DFT results

CaMnHf2Se6 (space group No. 2) by r2SCAN => theoretical density 5.80 g cm⁻³, energy relative to competing phases 129 meV atom⁻¹, cohesive energy per atom 4.78 eV atom⁻¹
(121)-oriented MoMn2B4 surface (space group No. 71) by r2SCAN => work function Φ 4.75 eV
Cu2P2O7 (space group C2/c) by r2SCAN+rVV10 => cell volume per atom 11.4 Å³ per atom; vs expt.: Cu2P2O7 (C2/m): volume = 10.91 Å³/atom (diffraction)
K4MnGa3O8(OH)4 (space group No. 81) by r2SCAN => cell volume per atom 14.0 Å³ per atom
Ru2AgP3 (space group Pm) by r2SCAN+rVV10 (remark: the magnetic order is undecided) => magnetization M 0.01 μB per atom
CdGeAs2 (cadmium germanium diarsenide) (space group No. 115) by r2SCAN+rVV10 => calculated band gap Eg 0.00 eV; vs expt.: CdGeAs2 (chalcopyrite, I-42d): band gap = 0.55 eV
V2O3 (divanadium trioxide) (space group No. 70) by r2SCAN => maximum local magnetic moment 1.40 μB, magnetisation μ0M 0.00 T, energy advantage of parallel spin alignment over the best alternative arrangement -76 meV per magnetic atom; vs expt.: V2O3 (monoclinic, C2/c): ordered moment = 1.2 μB (for V, antiferromagnetic phase)
InB (space group No. 2) by r2SCAN => theoretical density 5.77 g cm⁻³, cohesive energy per atom 4.25 eV atom⁻¹
FeNbO2F4 (space group No. 5) by r2SCAN+U+rVV10 => magnetization M 0.00 μB per atom
KCaGd2Y3O5Cl6 (space group No. 8) by r2SCAN => cell volume per atom 23.2 Å³ per atom
Ga2GeTe3 (space group No. 160) by optB86b-vdW => cell volume per atom 30.2 Å³ per atom
Ba3Nb2Mo2O12 (space group Fdd2), double counting: following, bands: r2scan, kelvin: 600 by r2SCAN+DMFT at 600 K => spectral weight on magnetic ions normalised to the total at the poorer edge of the DMFT energy gap, assigned 0 if there is no gap or a broad band sets it 0.00 %
Fe3O2F5 (space group No. 14) by r2SCAN+U => maximum local magnetic moment 4.00 μB, energy advantage of parallel spin alignment over the best alternative arrangement -176 meV per magnetic atom
ScTeI7 (space group No. 2) by r2SCAN+rVV10 => cell volume per atom 39.8 Å³ per atom
AuGeNbO5 (space group No. 143) by r2SCAN => calculated band gap Eg 1.06 eV
TaN2 (tantalum dinitride) (space group No. 12) by r2SCAN => formation energy per atom -1.08 eV atom⁻¹
Cr3Ta7O19 (space group No. 6) by r2SCAN => stabilization energy of the lowest collinear or noncollinear state relative to the ferromagnet 204 meV per magnetic atom
Zr2WO7 (space group No. 140) by r2SCAN+rVV10 => calculated minimum vertical gap between the valence and conduction bands 2.67 eV
RuWO4 (space group No. 18) by r2SCAN+U => theoretical density 9.20 g cm⁻³, energy relative to competing phases 36 meV atom⁻¹
Cs3NaGe2Si2 (space group Pnma), (010) surface by r2SCAN (remark: may be polar) => surface energy γ 0.31 J m-2
AgCuI2 (space group No. 122) by r2SCAN+rVV10 => calculated band gap Eg 1.45 eV
Fe2Al2Si3 (space group No. 194) by r2SCAN => cell volume per atom 12.6 Å³ per atom
alpha-selenious anhydride by r2SCAN+rVV10 => rigidity modulus 15 GPa, modulus of elasticity in tension 38 GPa
CoRhBi2 (space group No. 25) by r2SCAN+rVV10 (remark: the magnetic order is undecided) => magnetization M 0.48 μB per atom
Cu2Au2TiO4 (space group P2/m) by r2SCAN+U (remark: the magnetic order is undecided) => maximum local magnetic moment 0.69 μB, magnetisation μ0M 0.00 T, Fermi-level spin polarization magnitude 0.00 %, energy advantage of parallel spin alignment over the best alternative arrangement -4 meV per magnetic atom
Fe3Pt8Al (space group No. 12) by r2SCAN => magnetization M 1.00 μB per atom
PbMgCd4O2(OH)6F4 (space group No. 6) by r2SCAN+rVV10 => compression modulus 95 GPa
Co4Ni3Rh9Al8 (space group No. 51) by r2SCAN (remark: the magnetic order is undecided) => maximum local magnetic moment 2.00 μB, magnetisation μ0M 0.40 T, Fermi-level spin polarization magnitude 53 %, energy advantage of parallel spin alignment over the best alternative arrangement 0.0 meV per magnetic atom
Ba2Sr2BeO5 (space group No. 71) by r2SCAN => cell volume per atom 16.4 Å³ per atom
CrRhS3 (space group No. 11) by r2SCAN+rVV10 => cell volume per atom 17.0 Å³ per atom
Mn2PtN (space group No. 194) by r2SCAN => cell volume per atom 12.1 Å³ per atom
InSn3Sb (space group R3m) by r2SCAN+rVV10 => formation energy per atom -0.07 eV atom⁻¹